GGA-PBE predicts that In2PO5 [P-1] (-0.5% equibiaxial strain in (001)) has a calculated Eg (direct) of 2.575 eV.
PET-OMat-S (machine-learned potential) gives high-temperature clinoenstatite (MgSiO3) (-0.5% equibiaxial strain in (010)) a cell volume per atom of 10 Å³/atom. As measured, unstrained MgSiO3 (Pbca) has a volume of 10.40 Å³/atom (diffraction).
r²SCAN gives Hf3C2 [P63/mmc] a cell volume per atom of 15 Å³/atom.
GGA-PBEsol gives CrFePtAu [Pmm2] a near-Fermi-level density of states (DOS, window half-width ≈ 0.4 eV) of 0.851 states/eV per atom and a largest atomic spin magnetic moment of 2.876 μB.
GGA-PBE gives ZrNbN2 [P4/mmm] (-3% uniaxial strain along [110]) a cell volume per atom of 11 Å³/atom.
HSE06@PBE predicts that a 2D sheet of Mo2SSe3 (uniaxial strain of +3% parallel to the shortest primitive vector) has a calculated Eg (direct) of 2.013 eV.
GGA-PBE gives Ru2GeSi [P4/mmm] (remark: without LO-TO splitting) a highest-frequency Γ mode without LO–TO splitting of 268 cm-1.
GGA-PBE predicts that Mn2GaSi [Pmn21] (ferromagnetic order) has a net magnetization of 1.1 Bohr magnetons per atom.
GGA-PBE predicts that AgCuAl2 [R3m] (+2% equibiaxial strain in (11-20)) has an εzz (z normal to the (11-20) plane) of -1.732 %.
GGA-PBE predicts that GeC7 [P-43m] has a cell volume per atom of 7 Å³/atom.
r²SCAN gives PbCdSe2 [I4/mcm] a ΔHf of -0.6 eV per atom.
GGA-PBEsol gives KBaH3 [Pm-3m] a ΔHf of -0.1 eV per atom.
GGA-PBEsol gives wurtzite HgTe (+0.75% equibiaxial strain in (11-20)) (remark: without LO-TO splitting) a highest-frequency Γ mode without LO–TO splitting of 133 cm-1. Experimentally, HgTe (zinc blende, F-43m) has a highest zone-centre phonon of 116 cm⁻¹ (film, 1.5 K, resonant Raman scattering).
B3LYP gives InTe [P63/mmc] a calculated Eg (direct) of 1.330 eV. Experiment gives InTe (P63/mmc) a band gap of 1.8 eV (film, 2 layers, scanning tunnelling spectroscopy).
GGA-PBEsol predicts that Y3Ni13B2 [P6/mmm] (+0.5% equibiaxial strain in (0001)) has a near-Fermi-level density of states (DOS, window half-width ≈ 0.4 eV) of 0.785 states/eV per atom, a spin polarization ratio near the Fermi energy of -12.14 %, a largest atomic spin magnetic moment of 0.203 μB, an energy relative to the unstrained structure of 0.547 meV atom⁻¹ and a mean biaxial stress (tension positive) of 1.506 GPa.
GGA-PBEsol predicts that Ru3Ga4 [C2/m] ((100) in-plane biaxial strain of +1%, no out-of-plane cell relaxation) has an average nearest-neighbour interatomic distance of 2.525 Å, a shortest Ga–neighbor distance in the first coordination shell of 2.533 Å and a longest Ga–neighbour distance in the first coordination sphere of 2.907 Å.
GGA-PBEsol gives Cd3Hg3SSe5 [P3m1] (remark: doubtful: it includes the strain energy of another functional's geometry) a ΔHf of -0.4 eV per atom.
optB88-vdW predicts that TaNbRu2 [P4/mmm] has a ΔHf of -0.3 eV per atom.
r²SCAN+rVV10 predicts that SbBN2 [Pmma] has a calculated energy gap of 0.0 eV.
GGA-PBEsol gives NbTiGe2 [Pmmm] a ρ of 7.426 g/cm3, an average nearest-neighbour interatomic distance of 2.621 Å, a cell parameter a of 3.616 Å, a b of 3.795 Å, a lattice constant c of 4.660 Å and a mean distance d_avg of the 12 nearest atoms from the Nb site of 2.859 Å.
r²SCAN gives InAl2As3 [Cm] a calculated energy gap of 1.7 eV.
r²SCAN gives Cs2AgInCl6 [Fm-3m] (lattice parameters set to Cs2AgInBr6 values) an average nearest-neighbour interatomic distance of 2.892 Å and a mean distance d_avg of the 2 nearest atoms from the Cl site of 2.767 Å.
r²SCAN+D3(BJ)-ATM predicts that InSc3O6 [R-3] (remark: doubtful) has a hole conductivity effective mass (directional harmonic mean) of 1.677 m₀.
PBE+D3(BJ) predicts that SnGeS2Te2 [Pm] (4.5 GPa) has a longest S–neighbour distance in the first coordination sphere of 2.571 Å and a relative volume change of -11.38 %.
AM05 gives cadmoindite (CdIn2S4) a cell volume per atom of 23 Å³/atom. When CdIn2S4 (Fd-3m) is measured, the volume is 22.48 Å³/atom (diffraction).
PW91 gives Nb3WO8 [P2/m] (-2% biaxial strain in the (001) plane) a near-Fermi-level density of states (DOS, window half-width ≈ 0.4 eV) of 0.411 states/eV per atom.
SevenNet-0 (machine-learned potential) gives RuPdTi2Ge4 [Pm] (remark: without LO-TO splitting) a highest-frequency Γ mode without LO–TO splitting of 260 cm-1.
r²SCAN predicts that Y2ScInN4 [Cm] (+2% equibiaxial strain in (001)) has an energy relative to the unstrained structure of 10.42 meV atom⁻¹ and a mean biaxial stress (tension positive) of 5.633 GPa.
MACE-MPA-0 (machine-learned potential) gives PbTiO2S [Pmm2] (3 GPa) (remark: doubtful: it relaxed to a cell whose proportions differ from the given one's by over 8%) a cell volume per atom of 16 Å³/atom.
MEAM (force field) predicts that MnFeCo3Ni3 [R-3m] (+0.8% biaxial strain in the (0001) plane) has a cell volume per atom of 11 Å³/atom.
GGA-PBEsol gives Sn2SiGe3N8 [Cm] a hole conductivity effective mass (directional harmonic mean) of 0.825 m₀.
HSE06@PBE gives BaTe3 [P-421m] a calculated Eg (direct) of 1.072 eV.